DFT results

compound  space group  case  theory  remark  highest-frequency Γ mode without LO–TO splitting [cm⁻¹]  experimental value
tetragonal Mg2La2Pd  I4/mmm  -  vdW-DF-C09  without LO-TO splitting  209  -
monoclinic ordered Hf0.25Zr0.75B  Cm  -  r²SCAN  without LO-TO splitting  605  -
La2YSnN  P4/mmm  -  GGA-PBEsol  without LO-TO splitting  365  -
monoclinic ordered BaI0.5Cl1.5  Cm  -  rVV10  without LO-TO splitting  195  -
tetragonal Rh2PtGa  P4/mmm  same cell size and shape as Rh2PtSn  HSE  without LO-TO splitting  186  -
ZrPtGe  P-62m  -  GGA-PBEsol  without LO-TO splitting  252  -
Si3Se4  Pbam  -  vdW-DF3-opt1  doubtful: it relaxed to a cell whose proportions differ from the given one's by over 8%; without LO-TO splitting  374  -
Sc2O3  R-3  -  r²SCAN  without LO-TO splitting  655  Sc2O3 (Ia-3): highest zone-centre phonon = 669 cm⁻¹ (powder, Raman)
orthorhombic ZnSiN2  Pna21  under biaxial strain of +1% in the (001) plane, other dimensions fixed  r²SCAN  without LO-TO splitting  931  -
Sc2ZnSnO6  R3  +2% uniaxial strain along [0001]  GGA-PBEsol  without LO-TO splitting  629  -
Cs2SeI4  I4/mmm  -  r²SCAN  without LO-TO splitting  138  -
hexagonal diamond Si  P63/mmc  -1% biaxial strain in the (11-20) plane  r²SCAN  without LO-TO splitting  523  unstrained Si (4-layer polytype, P63/mmc): highest zone-centre phonon = 516 cm⁻¹ (powder, Raman at room temperature)
orthorhombic ZrNi5  Cmmm  -  EAM (force field)  without LO-TO splitting  315  -
monoclinic K2YBiS4  P2/m  +1.5% axial strain in the [100] direction  HSE  without LO-TO splitting  266  -
tetragonal Ti4W  I4/m  -  PET-OMat-S (machine-learned potential)  without LO-TO splitting  249  -
monoclinic ordered Rb0.5Na0.5InBr2  P2/m  -  r²SCAN  without LO-TO splitting  119  -
orthorhombic Sc2Se3  Immm  +1% [010] uniaxial strain, lateral dimensions fixed  GGA-PBEsol  without LO-TO splitting  278  -
tetragonal LaCoNiB2  I-4m2  -  SevenNet-0 (machine-learned potential)  without LO-TO splitting  525  -
rhombohedral ordered Ge1.5Sn1.5C  R3m  -  GGA-PBEsol  without LO-TO splitting  728  -
rhombohedral ordered PbS0.8Te0.2  R-3m  +2% isotropic strain within the (11-20) plane  GGA-PBEsol  without LO-TO splitting  222  -
rhombohedral ordered ZnS0.75Te0.25  R3m  -1.5% axial strain in the [0001] direction  r²SCAN  without LO-TO splitting  341  -
tetragonal ordered InAs0.8Sb0.2  I-4m2  -  PET-MAD-S 1.6 (machine-learned potential)  without LO-TO splitting  223  -
orthorhombic AuAl  Pnma  -  GGA-PBEsol  without LO-TO splitting  335  -
SnPtO4  I41md  -  MACE-MPA-0 (machine-learned potential)  without LO-TO splitting  697  -